Simulation summary

## trigonal ordered Mg0.2Cd0.8Se in P3m1, No. 156
DFT-HSE06 results
remark: without LO-TO splitting
highest phonon wavenumber at q = 0 (without LO–TO splitting): 309 cm-1

## orthorhombic La3AlO6 in Cmc2_1, No. 36
r2SCANh results
remark: without LO-TO splitting
highest phonon wavenumber at q = 0 (without LO–TO splitting): 725 cm-1

## Mg(BrO3)2·H2O in P21/c
r2SCAN0 results
remark: without LO-TO splitting
highest phonon wavenumber at q = 0 (without LO–TO splitting): 3749 cm-1

## KNbO3 in Pm-3m
B3LYP results
remark: without LO-TO splitting
highest phonon wavenumber at q = 0 (without LO–TO splitting): 482 cm-1
observed: highest zone-centre phonon 826 cm⁻¹ (cubic, 710 K, LO3 mode, IR reflectance)

## orthorhombic Rb2BaO2 in Pbcn, No. 60
PBE0 results
remark: without LO-TO splitting
highest phonon wavenumber at q = 0 (without LO–TO splitting): 383 cm-1

## tetragonal CuZn2GaTe4 in I-42m, No. 121
r2SCANh results
remark: without LO-TO splitting
highest phonon wavenumber at q = 0 (without LO–TO splitting): 204 cm-1

## Mg2TeSe in R3m
r2SCAN+rVV10 results
remark: without LO-TO splitting
highest phonon wavenumber at q = 0 (without LO–TO splitting): 304 cm-1

## monoclinic CuPt2S4 in P2/m, No. 10
DFT-r2SCAN results
remark: without LO-TO splitting
highest phonon wavenumber at q = 0 (without LO–TO splitting): 397 cm-1

## C-type AlP3O9
DFT-r2SCAN results
remark: without LO-TO splitting
highest phonon wavenumber at q = 0 (without LO–TO splitting): 1358 cm-1

## cubic CdSc2O4 in Fd-3m, No. 227
DFT-r2SCAN results
remark: without LO-TO splitting
highest phonon wavenumber at q = 0 (without LO–TO splitting): 639 cm-1

## orthorhombic Ba3CrO6 in Cmc2_1, No. 36
DFT-r2SCAN results
remark: without LO-TO splitting
highest phonon wavenumber at q = 0 (without LO–TO splitting): 915 cm-1

## SrGaTaO5 in C2/c
r2SCANh results
remark: without LO-TO splitting
highest phonon wavenumber at q = 0 (without LO–TO splitting): 926 cm-1

## orthorhombic Li2Si2O5 in Ccc2, No. 37
DFT-HSE06 results
remark: without LO-TO splitting
highest phonon wavenumber at q = 0 (without LO–TO splitting): 1180 cm-1

## antiperovskite Ca3BiN
r2SCANh results
remark: without LO-TO splitting
highest phonon wavenumber at q = 0 (without LO–TO splitting): 312 cm-1

## scheelite-type CaZnF4
r2SCAN+rVV10 results
remark: without LO-TO splitting
highest phonon wavenumber at q = 0 (without LO–TO splitting): 484 cm-1
observed: highest zone-centre phonon 474 cm⁻¹ (scheelite, single crystal, 300 K, Raman scattering)

## triclinic BaGa2SiS6 in P1, No. 1
r2SCAN+rVV10 results
remark: without LO-TO splitting
highest phonon wavenumber at q = 0 (without LO–TO splitting): 540 cm-1

## Sn2MoO6 in Cmmm
DFT-HSE06 results
remark: without LO-TO splitting
highest phonon wavenumber at q = 0 (without LO–TO splitting): 777 cm-1

## Sr2Mn2O5 in Pbam
DFT-r2SCAN results
remark: without LO-TO splitting
highest phonon wavenumber at q = 0 (without LO–TO splitting): 637 cm-1

## cubic ordered CdTe0.25Se0.75 in P-43m, No. 215
B3LYP results
remark: without LO-TO splitting
highest phonon wavenumber at q = 0 (without LO–TO splitting): 160 cm-1

## orthorhombic BaNb2O6 in Pbam, No. 55
DFT-HSE06 results
remark: without LO-TO splitting
highest phonon wavenumber at q = 0 (without LO–TO splitting): 860 cm-1

## R-phase BiFeO3
DFT-HSE06 results
remark: without LO-TO splitting
highest phonon wavenumber at q = 0 (without LO–TO splitting): 674 cm-1
observed: highest zone-centre phonon 598.84 cm⁻¹ (R3c, E mode, highest Raman-active mode)

## B3 BeTe
r2SCAN+rVV10 results
remark: without LO-TO splitting
highest phonon wavenumber at q = 0 (without LO–TO splitting): 463 cm-1
observed: BeTe (F-43m): highest zone-centre phonon 461 cm⁻¹ (film, Raman scattering)

## orthorhombic Dy2TeS2 in Immm, No. 71
DFT-HSE06 results
remark: without LO-TO splitting
highest phonon wavenumber at q = 0 (without LO–TO splitting): 304 cm-1

## CuAlSeS in I212121
B3LYP results
remark: without LO-TO splitting
highest phonon wavenumber at q = 0 (without LO–TO splitting): 401 cm-1

## rhombohedral Cs2Hf(BO3)2 in R-3m, No. 166
DFT-r2SCAN results
remark: without LO-TO splitting
highest phonon wavenumber at q = 0 (without LO–TO splitting): 1204 cm-1

## CsCl-type TlI in Pm-3m
PBE0 results
remark: without LO-TO splitting
highest phonon wavenumber at q = 0 (without LO–TO splitting): 19 cm-1
observed: zone-centre TO phonon 52 cm⁻¹ (CsCl type)

## monoclinic Ba2SrMoO6 in P2_1/c, No. 14
r2SCANh results
remark: without LO-TO splitting
highest phonon wavenumber at q = 0 (without LO–TO splitting): 799 cm-1

## rhombohedral ZnHfO3 in R-3c, No. 167
PBE0 results
remark: without LO-TO splitting
highest phonon wavenumber at q = 0 (without LO–TO splitting): 757 cm-1

## calcio-olivine (Ca2SiO4)
PBE0 results
remark: without LO-TO splitting
highest phonon wavenumber at q = 0 (without LO–TO splitting): 940 cm-1

## tetragonal Ca3Al2O6 in I4/mmm, No. 139
r2SCANh results
remark: without LO-TO splitting
highest phonon wavenumber at q = 0 (without LO–TO splitting): 791 cm-1

## Ba2ZnO3 in C2/c
DFT-HSE06 results
remark: without LO-TO splitting
highest phonon wavenumber at q = 0 (without LO–TO splitting): 611 cm-1

## hexagonal Li2O2 in P6_3/mmc, No. 194
DFT-HSE06 results
remark: without LO-TO splitting
highest phonon wavenumber at q = 0 (without LO–TO splitting): 908 cm-1
observed: highest zone-centre phonon 788 cm⁻¹ (powder, Raman)